{"formula": "Al3BN4", "sg": "Pm, No. 6", "case": "at 2 GPa", "xc": "PET-OMat-S+D3(BJ) (machine-learned potential)", "cell volume per atom [A^3/atom]": 9.2}
{"formula": "InPtZn", "sg": "Imma", "xc": "PET-OMat-S (machine-learned potential)", "cell volume per atom [A^3/atom]": 17.8}
{"formula": "HfSi2", "sg": "Fddd", "xc": "PET-MAD-S 1.6 (machine-learned potential)", "cell volume per atom [A^3/atom]": 16.0, "experiment": "HfSi2 (Cmcm): volume = 16.23 Å³/atom (diffraction)"}
{"formula": "InGaAlAs3", "sg": "Cm", "case": "-1% uniaxial strain along [001]", "xc": "DFT (PBEsol)", "cell volume per atom [A^3/atom]": 24.4}
{"formula": "ZnSnO2", "sg": "P4mm, No. 99", "xc": "PBEsol+D3(BJ)", "cell volume per atom [A^3/atom]": 15.5}
{"formula": "ordered GaP0.25As0.5Sb0.25", "sg": "Pm, No. 6", "xc": "DFT (PBE)", "cell volume per atom [A^3/atom]": 24.4}
{"formula": "In4N2PAs", "sg": "Pm, No. 6", "xc": "PET-OMat-S (machine-learned potential)", "cell volume per atom [A^3/atom]": 21.7}
{"formula": "CoPdSi", "sg": "P-62m, No. 189", "case": "spins ferromagnetic", "xc": "DFT-LDA", "remark": "doubtful", "cell volume per atom [A^3/atom]": 11.9}
{"formula": "Ag2CdPb", "sg": "Fm-3m", "xc": "DFT (r2SCAN)", "cell volume per atom [A^3/atom]": 21.5}
{"formula": "In2GaAs3", "sg": "P3m1, No. 156", "xc": "DFT (PBEsol)", "cell volume per atom [A^3/atom]": 26.4}
{"formula": "ordered Mg0.5Cd0.25Zn0.25Te", "sg": "P3m1, No. 156", "case": "P3m1 order with 20% unlike pairs", "xc": "DFT (PBEsol)", "cell volume per atom [A^3/atom]": 32.2}
{"formula": "GaAl5Sb3As3", "sg": "Pm", "xc": "PET-MAD-S 1.6+D3(BJ) (machine-learned potential)", "cell volume per atom [A^3/atom]": 25.6}
{"formula": "perovskite-type RbNbO3", "sg": "Amm2, No. 38", "xc": "rev-vdW-DF2", "cell volume per atom [A^3/atom]": 14.0, "experiment": "volume = 13.63 Å³/atom (300 K, diffraction)"}
{"formula": "MnSe", "sg": "P63/mmc, No. 194", "xc": "DFT-LDA", "remark": "not the ground state; doubtful", "cell volume per atom [A^3/atom]": 15.3, "experiment": "MnSe (P63mc): volume = 24.70 Å³/atom (diffraction)"}
{"formula": "Na3ScF6", "sg": "Fm-3m, No. 225", "xc": "SevenNet-0 (machine-learned potential)", "cell volume per atom [A^3/atom]": 15.0, "experiment": "Na3ScF6 (P21/c): volume = 13.20 Å³/atom (diffraction)"}
{"formula": "InGa3Al2P6", "sg": "Pm", "xc": "GFN1-xTB (tight binding)", "cell volume per atom [A^3/atom]": 22.5}
{"formula": "ordered SnS0.25Se1.25Te0.5", "sg": "P3m1, No. 156", "case": "+2% biaxial strain in the (0001) plane", "xc": "PBE+D3(BJ)", "cell volume per atom [A^3/atom]": 26.8}
{"formula": "CuPt-ordered InP0.5As0.5", "sg": "R3m, No. 160", "xc": "DFT (PBE)", "cell volume per atom [A^3/atom]": 28.2}
{"formula": "orthorhombic MgGeN2", "case": "+1.5% uniaxial strain along [001]", "xc": "SevenNet-l3i5 (machine-learned potential)", "cell volume per atom [A^3/atom]": 12.2}
{"formula": "Al3P3N8", "sg": "P-6, No. 174", "case": "at 15 GPa", "xc": "DFT-LDA", "cell volume per atom [A^3/atom]": 9.9}
{"formula": "bcc Ir", "xc": "DFT (r2SCAN)", "cell volume per atom [A^3/atom]": 14.8, "experiment": "Ir (Fm-3m): volume = 14.15 Å³/atom (diffraction)"}
{"formula": "AlB5N6", "sg": "R3, No. 146", "case": "at 2 GPa", "xc": "GFN1-xTB (tight binding)", "cell volume per atom [A^3/atom]": 6.7}
{"formula": "bromellite (BeO)", "case": "+0.5% biaxial strain in the (0001) plane", "xc": "MACE-MPA-0 (machine-learned potential)", "cell volume per atom [A^3/atom]": 7.1, "experiment": "unstrained BeO (P63mc): volume = 6.90 Å³/atom (diffraction)"}
{"formula": "In5Al3N8", "sg": "P3m1", "xc": "DFT (PBE)", "cell volume per atom [A^3/atom]": 14.0}